Simulation summary

CrAuAl2 (Pm)
functional: r²SCAN
volume: 15.5 Å³/atom

CaSn2 (P63mc, hexagonal)
functional: r²SCAN+rVV10
volume: 30.4 Å³/atom

AlTiN (P3m1, trigonal)
functional: r²SCAN
volume: 12.3 Å³/atom

Y3SbO7 (P21/c, monoclinic)
functional: r²SCAN+rVV10
volume: 13.2 Å³/atom

Fe3TiO6 (Pna21, orthorhombic)
functional: r²SCAN+U
volume: 10.9 Å³/atom

NaCa3RuO6 (R-3c, rhombohedral)
functional: r²SCAN
volume: 12.4 Å³/atom

Ba4Zn5Ge29 (F-43m, cubic)
functional: r²SCAN
volume: 24.8 Å³/atom

SrCa2In2N4 (P21/m, monoclinic)
functional: r²SCAN
volume: 17.0 Å³/atom

delafossite AgRhO2 (R-3m, rhombohedral)
functional: r²SCAN
volume: 12.8 Å³/atom

Mn4N3 (Pm-3m, cubic)
functional: r²SCAN
volume: 10.1 Å³/atom

ZnHfS3 (Pnma, orthorhombic), spin-paired calculation
functional: r²SCAN+rVV10
volume: 21.2 Å³/atom

CrB2 (chromium diboride) (P63/mmc, hexagonal)
functional: r²SCAN
volume: 7.8 Å³/atom
lab value: CrB2 (P6/mmm): volume = 7.82 Å³/atom (diffraction)

CaY2H6 (Immm, orthorhombic)
functional: r²SCANh
volume: 12.1 Å³/atom

Zr3NbMo4N8 (Pm, monoclinic)
functional: r²SCAN
volume: 10.8 Å³/atom

Co4Ni4Pd (I4/mmm, tetragonal)
functional: r²SCAN
volume: 11.1 Å³/atom

Sr3CaAl2Ru2O12 (P42/nnm, tetragonal)
functional: r²SCAN
volume: 11.2 Å³/atom

MnTiO4 (I41md)
functional: r²SCAN
volume: 9.8 Å³/atom

Ni3GeO5 (R-3m, rhombohedral)
functional: r²SCAN+U
volume: 9.9 Å³/atom

Mo2MnIr9 (R-3m, rhombohedral)
functional: r²SCAN+rVV10
volume: 14.2 Å³/atom

YPtCrO5 (P21/c)
functional: r²SCAN+U
volume: 11.1 Å³/atom

AgMgF4 (Cc)
functional: r²SCAN
volume: 12.6 Å³/atom

Sc2In2N3 (P-3m1, trigonal)
functional: r²SCAN
volume: 16.5 Å³/atom

Ta3Fe2Si (Cmcm)
functional: r²SCAN
volume: 14.6 Å³/atom

Sn3Se5 (C2/m)
functional: r²SCAN+rVV10
volume: 26.8 Å³/atom